DFT results

Within AK13, BaSrHfS4 (space group Cmcm) (remark: doubtful) is found to have a reciprocal of the direction-averaged inverse hole effective mass of 1.173 m0.
As measured, unstrained As2S3 (P-1) has a volume of 24.42 Å³/atom (diffraction). arsenic trisulfide (space group No. 2) ([010] axis strained uniaxially by +1.5%) was studied in r2SCAN+D3(BJ), where its atomic volume equals 24.8 Å^3/atom.
Within AM05, MoZnF₆ (space group No. 148) is found to have a largest atomic spin magnetic moment of 1.549 μ_B.
Within PET-OMat-S (machine-learned potential), Sc₄GaC₂Bi (space group No. 187) (lattice parameters set to Sc₄GaC₂Sb values) is found to have a G_H of 62.11 GPa, a VRH Young's modulus of 153.3 GPa, an elastic constant C11 of 196.7 GPa, an elastic constant C12 of 69.48 GPa, an elastic constant C13 of 36.82 GPa and an elastic constant C33 of 189.0 GPa.
Within PBEsol, AgAu4PdSn2 (space group Pm) (Pm order with 67% unlike pairs) is found to have a DOS within ~0.4 eV of E_F of 0.334 states/eV per atom and a configurational energy (Pmm2 ordering taken as zero) of 0.856 meV per atom.
FeUS₃ (space group No. 63) was studied in LDA, where its magnetization M equals 0.40 Bohr magnetons per atom.
Within MACE-MPA-0 (machine-learned potential), SnRhCuSe₄ (space group No. 74) is found to have a G_H of 26.02 GPa, a VRH Young's modulus of 69.00 GPa, a Poisson's ratio (Voigt–Reuss–Hill average) of 0.326, a polycrystalline longitudinal sound velocity of 3.956 km/s, an isotropic aggregate V_S of 2.010 km/s and a Θ_D (elastic) of 238.9 K.
Rh₂MoTa (space group No. 123) (under 7.5 GPa) was studied in r2SCAN, where its volumetric strain equals -2.571 %.
Within PBEsol, CdMgSe₂ (space group No. 38) is found to have a compression modulus of 25 GPa.
Ru3RhCo6 (space group P3m1) was studied in PBEsol (remark: doubtful), where its DOS within ~0.2 eV of E_F equals 1.006 states/eV per atom, its DOS spin polarization near E_F equals -14.20 % and its largest atomic spin magnetic moment equals 1.680 μ_B.
Within HSE06, PdCo₂Fe₄Mn (space group No. 131) is found to have a theoretical VBM–CBM gap of 0.00 eV.
Measurements on unstrained RuV (Pm-3m) find a volume of 13.37 Å³/atom (diffraction). B2 RuV ([111] axis strained uniaxially by +2.4%) was studied in LDA, where its atomic volume equals 13.0 Å^3/atom.